Simulation summary

r2SCAN run on Cu-In compound Cu5In in Cmmm, (100) slab, t_film = 7.6 Å finished: ⟨d_NN⟩ = 2.504 Å, z_max − z_min of the slab's atomic positions = 6.257 Å, smallest interatomic separation = 2.435 Å
r2SCAN+D4 run on BiClO2Sr in P21/m finished: calculated smallest valence-to-conduction band gap at the same k-point = 4.371 eV [experiment: BiClO2Sr (Cmcm): band gap = 3.5 eV (powder)]
r2SCAN+SOC run on CaPtGa in P-6m2, (11-20) surface, 4.3 Å film (remark: doubtful: it includes the strain energy of another functional's geometry) finished: surface energy σ = 0.99 J/m^2
HISS run on CCrN2Ti2(001) in Immm, t_film = 13.3 Å finished: total magnetic moment per atom = 0.46 μB per atom
HISS run on Ga3Al2P4Sb in R3m, (11-20) surface, 7.9 Å film finished: ionization potential (IP) = 5.71 eV
PBEsol run on MgNi2Sb in Fm-3m, Ge substituting for Sb, 1 in 8 finished: energy of substitution = -0.16 eV
r2SCAN+D3(BJ)-ATM run on tantalum tungsten sulfide TaW2S6 in Cm finished: DOS within ~0.4 eV of E_F = 0.265 states/eV per atom
HSE06 run on Bi2InS4Cl in C2/m, (010) surface, 7.8 Å film finished: calculated smallest valence-to-conduction band gap at the same k-point = 3.318 eV
PBEsol run on Au-Bi compound AuBi in P63/mmc, (10-10) slab, t_film = 11.9 Å finished: work function Φ = 4.02 eV
r2SCAN run on SrAg4In8 in C2/m, neutral Ag-on-In antisite (10-fold site), 26-atom cell finished: DOS within ~0.4 eV of E_F = 0.303 states/eV per atom
PBEsol run on Cu-Sn compound Cu2Sn3, film, in (0001) orientation,, ≈8 Å thick, Cu → Au substitution at the outermost Cu sites finished: work function Φ = 4.37 eV
SevenNet-l3i5 (machine-learned potential) run on Sc-Pt compound Sc3Pt2 in P-3m1 finished: Voigt–Reuss–Hill shear modulus = 23.27 GPa, isotropic Young's modulus in the Voigt–Reuss–Hill (VRH) scheme = 64.00 GPa, elastic modulus C11 = 137.7 GPa, elastic modulus C12 = 90.12 GPa, elastic modulus C13 = 65.16 GPa, elastic modulus C33 = 89.58 GPa
PBEsol run on BeS2Se2Zn3 in Cmm2, neutral vacancy on the beryllium sublattice, 32-atom supercell (remark: doubtful: the moment doesn't fit the electron count, so bands are partly filled on this k-mesh) finished: total spin magnetic moment of the cell = 0.689 μB, maximum spin magnetic moment on a single atom = 0.100 μB
MS-B86bl run on Y2SSe2 in Immm, neutral S-on-Se antisite, 35-atom cell, from the pure elements (remark: doubtful: it includes the strain energy of another functional's geometry) finished: defect formation energy = -0.36 eV
GAM run on Rh3Ni in Pm-3m, Ag substituting for Ni, 1 in 8 finished: DOS within ~0.4 eV of E_F = 1.314 states/eV per atom, DOS spin polarization near E_F = -27.41 %, maximum spin magnetic moment on a single atom = 0.959 μB
MS-B86bl run on zirconium ruthenium nitride Zr4RuN2 in Cmcm finished: DOS within ~0.4 eV of E_F = 0.479 states/eV per atom
HSE06 run on As3Ga6N2P in P1, neutral vacancy on the gallium sublattice (site 5 of 6), 24-atom supercell, elemental reference states (remark: doubtful: it includes the strain energy of another functional's geometry) finished: defect formation energy = 3.40 eV
PET-OMAD-S (machine-learned potential) run on Nb5Al3 in I4/mcm, (101) surface, 9.1 Å film finished: surface energy σ = 2.13 J/m^2
HSE06 run on Ba-Pd-Au compound BaPd2Au in R-3m, (10-10) slab, t_film = 6.7 Å (remark: doubtful: it includes the strain energy of another functional's geometry) finished: surface energy σ = 0.89 J/m^2
r2SCAN run on B2O6PtSr in R-3, gallium substituting for boron, 1/8 substitution finished: energy of substitution = 2.54 eV
BLYP run on ordered NbAs0.25P0.75 in Pmm2, titanium substituting for niobium (site 1 of 6), 1/16 substitution finished: calculated highest occupied to lowest unoccupied eigenvalue gap = 0.000 eV
r2SCAN run on beta-NiS(11-20), t_film = 4.7 Å finished: ⟨d_NN⟩ = 2.205 Å, z_max − z_min of the slab's atomic positions = 3.353 Å, smallest interatomic separation = 2.196 Å
HSE06 run on Ti-Mo compound Ti3Mo2, film, in (0001) orientation,, roughly 9 Å in thickness, a {111} face of the cubic parent, outermost titanium substituted with manganese finished: calculated E_g = 0.00 eV
HSE06 run on calcium ruthenium iridium silicide Ca2RuIr3Si4 in P-4m2, neutral vacancy on the ruthenium sublattice, 40-atom supercell finished: DOS within ~0.4 eV of E_F = 0.348 states/eV per atom
r2SCAN run on sodium gold selenide NaAuSe2 in P21/c, (010) slab, t_film = 4.2 Å finished: surface energy σ = 0.38 J/m^2
PET-MAD-S 1.6 (machine-learned potential) run on RhZn8 in I4/mmm, (100) surface, 8.2 Å film finished: surface energy σ = 1.08 J/m^2
PET-OMat-S (machine-learned potential) run on Ca-Mg compound Ca4Mg in P-421c, (110) slab, t_film = 9.9 Å finished: surface energy σ = 0.44 J/m^2
PBEsol run on Pd-Sn compound Pd13Sn2 in P-1, (100) slab, t_film = 9.0 Å finished: surface energy σ = 1.77 J/m^2
PBEsol run on Ag2ZnSnS4 in I-42m, Nb substituting for Sn, 1 in 4 (remark: doubtful: the moment doesn't fit the electron count, so bands are partly filled on this k-mesh) finished: total spin magnetic moment of the cell = 0.556 μB, maximum spin magnetic moment on a single atom = 0.313 μB
PBEsol run on CrB-type BMn(001), t_film = 4.4 Å finished: total magnetic moment per atom = 1.05 μB per atom
PBEsol run on Sc3Hf2NbN6 in C2/m, (010) surface, 14.1 Å film finished: DOS within ~0.2 eV of E_F = 0.405 states/eV per atom
HSE12s run on W3Mo2GeSi9 in Fmm2, neutral W vacancy (next to 10 Si), 45-atom cell finished: DOS within ~0.4 eV of E_F = 0.087 states/eV per atom